Resistivity at 300 K: theory against experiment

rock-salt VC (Fm-3m). Measurements give 59 μΩ cm (NaCl type), 150 μΩ cm, 60 μΩ cm (NaCl type, 298 K) and 156 μΩ cm (B1). Calculations give 34.71 μΩ cm with DFT (r2SCAN), 28.05 μΩ cm with DFT-PBEsol and 34.71 μΩ cm with phonons alone in r2SCAN, at 300 K.

Nb5Ge3 (I4/mcm). Experiment gives 118.2 μΩ cm. Calculations give 34 μΩ cm with DFT (r2SCAN).

monoclinic Cr3Te4. Measurements give 1000 μΩ cm (300 K). Calculations give 55 μΩ cm with DFT-PBEsol.

beta-brass (CuZn) (Pm-3m). Experiment gives 5 μΩ cm and 4 μΩ cm (β, 298 K, ordered, approximate, read from composition curve). Calculations give 3.955 μΩ cm with DFT (r2SCAN) and 4.391 μΩ cm with DFT-PBEsol.

beta-MoB. Measurements give 25 μΩ cm (β, rhombic) and 24 μΩ cm (β). Calculations give 12.8 μΩ cm with DFT (r2SCAN) and 12.55 μΩ cm with DFT-PBEsol.

C54 TiSi2 (Fddd). Experiment gives 15 μΩ cm (C54). Calculations give 11.16 μΩ cm with DFT (r2SCAN), 10.81 μΩ cm with DFT-PBEsol and 11.13 μΩ cm with phonons alone in r2SCAN, at 300 K.

CrB-type NiB. Measurements give 50 μΩ cm (295 K). Calculations give 9.7 μΩ cm with DFT (r2SCAN) and 10.17 μΩ cm with DFT-PBEsol.

LuIn3 (Pm-3m). Measurements give 13.6 μΩ cm (AuCu3 type, single crystal, 300 K, four-probe dc). Calculations give 12.09 μΩ cm with DFT (r2SCAN) and 11.53 μΩ cm with DFT-PBEsol.